formula, space group, theory, remark, formation energy [eV per atom], lab value
AlAu2Ti, P63/mmc, PBEsol, -, -0.43, -
InGaAl2Sb2As2, Cm, OFR2, doubtful: it includes the strain energy of another functional's geometry, -0.06, -
ordered NbSe0.5S1.5, Cm, r2SCAN+D3(BJ), -, -1.21, -
GaCuPt2, Fm-3m, r2SCAN+D3(BJ)-ATM, -, -0.46, -
SiSeS, P21, SCAN+rVV10, -, -0.65, -
PtLa2Ge, Amm2, rMS-RPBEl, -, -1.01, -
ReHf, Pm-3m, r2SCAN, -, -0.33, -
Al2Pt2LaIn, P-3m1, SevenNet-l3i5 (machine-learned potential), -, -0.87, -
LiAg4Cl5, I4/m, PBEsol, -, -0.71, -
Ti2NbRh3, P4/mmm, vdW-DF3-opt1, -, -0.66, -
AlNi2La2Si, P4mm, PET-OMat-S (machine-learned potential), -, -0.59, -
GaInLi2O4, I-4, r2SCAN+D3(BJ)-ATM, -, -2.05, -
Al2InLi3Se6, I-4, HSE06, -, -1.16, -
Zn2SO, Pm, LDA, doubtful: it includes the strain energy of another functional's geometry, -1.21, -
Sn2Cd2Mg2Se5S, Cm, r2SCAN, -, -0.83, -
H3OI, R3m, MS2, doubtful: it includes the strain energy of another functional's geometry, -0.64, -
AlAgScLi, F-43m, HSE06, -, -0.37, -
Cu3Nb, P4/mmm, BEEF-vdW, -, 0.06, -
AlGaNP, P3m1, r2SCAN, -, -0.62, -
RuFe3Si4, Im-3m, r2SCAN+rVV10, doubtful: it includes the strain energy of another functional's geometry, -0.33, -
Ca4SbCl5, Immm, BLYP, -, -2.22, -
AlGaInSb3, Cm, LDA, -, -0.11, -
LaPt4Ag, F-43m, PET-MAD-S 1.6 (machine-learned potential), -, -0.79, -
Al3ScInSb5, Imm2, r2SCAN+SOC, -, -0.31, -
LiSbTe2, R-3m, PBEsol+D3(BJ), doubtful: it includes the strain energy of another functional's geometry, -0.41, -
Au3Pd, Pmm2, r2SCAN, -, -0.06, "Au3Pd (alloy, Fm-3m): formation enthalpy = -32 kJ/mol (298 K, direct reaction calorimetry)"
SnSi3CGe3, P3m1, SCAN, doubtful: it includes the strain energy of another functional's geometry, 0.23, -
Pb3Si3Ge2, Pmm2, r2SCAN+rVV10, doubtful: it includes the strain energy of another functional's geometry, 0.30, -
Zr3CaSr2N6, C2/m, vdW-DF2, -, -1.55, -
Si4CGe3, P-4m2, AM05, -, 0.26, -
Zn6CdS7, R3m, HSE06, -, -0.94, -
MgSrSe2, R-3m, vdW-DF3-opt1, -, -1.69, -